Simulation summary

* TaMn2Co3 (010) [Cmmm, No. 65], 18.5 Å thick: DFT (r2SCAN) magnetic moment per atom 1.70 μB per atom
* Cs2AgNbSe4 [C2/c, No. 15], I_Se, 1 out of 16: SCAN+rVV10 (remark: doubtful: it includes the strain energy of another functional's geometry) substitution energy E_sub 0.82 eV
* alpha-Nb2C [Pnma, No. 62], W_Nb (site 2 of 2), 1 out of 16: DFT (PBEsol) density of electronic states g(E) within roughly 0.4 eV on either side of the Fermi level 0.412 states/eV per atom
* Sc2Ag2C [R-3m], (11-20) surface, 9.7 Å film: hybrid DFT (HSE06) work function 2.93 eV
* IrPdPtAgO6 [R3, No. 146]: optB86b-vdW formation enthalpy -0.48 eV atom⁻¹
* Zr3FeCu (100) [C2/m, No. 12], 7.8 Å thick: PET-OMat-S (machine-learned potential) (remark: doubtful) surface energy 1.44 J m-2
* RuAgSn4 [Fmmm], Bi substituting for Sn, 1 in 16: hybrid DFT (HSE06) density of electronic states g(E) within roughly 0.4 eV on either side of the Fermi level 0.265 states/eV per atom
* RuIr (001) [Pmma, No. 51], 9.4 Å thick: PBEsol+DMFT largest paramagnetic-state d-shell local moment at long times 0.271 Bohr magnetons, largest instantaneous d-electron local moment 1.616 Bohr magnetons, quasi-particle mass in units of the bare band mass 1.163
* GaTaO4 (100) [C2/m, No. 12], 12.0 Å thick: HSE03 computed band gap 2.99 eV; vs measured: bulk GaTaO4 (P2/c): band gap = 4.61 eV (powder, diffuse reflectance)
* KFeMo2O8 [P-3m1, No. 164]: hybrid DFT (HSE06) a 5.686 Å, lattice constant c 7.267 Å, mass density 3.385 g cm⁻³, average distance from each atom to its closest neighbor 1.862 Å, min. internuclear distance 1.705 Å; vs measured: KFeMo2O8 (P-3c1): density = 3.48 g/cm³ (X-ray density)
* ScPtGa (010) [Pnma, No. 62], 6.5 Å thick: DFT (PBEsol) density of electronic states g(E) within roughly 0.2 eV on either side of the Fermi level 0.710 states/eV per atom
* MgScZrIr (110) [F-43m, No. 216], 18.8 Å thick: HISS computed band gap 0.00 eV